formula & space group & theory & result & expt. \\
\hline
PtSSi & Pca21 & DD-r2SCANH with spin-orbit coupling & DD-r2SCANH minimum direct gap minus fundamental gap 0.41 eV & - \\
Li2Se & F-43m & HSE06 & computed smallest direct gap 4.41 eV & - \\
As2O3 & P21/c & GGA-PBE & volume 19.9 A^3/atom & As2O3 (Fd-3m): volume 16.97 Å³/atom (295 K, diffraction) \\
Cs4SrSb2 & R-3m & GGA-PBE & volume 65.6 A^3/atom & - \\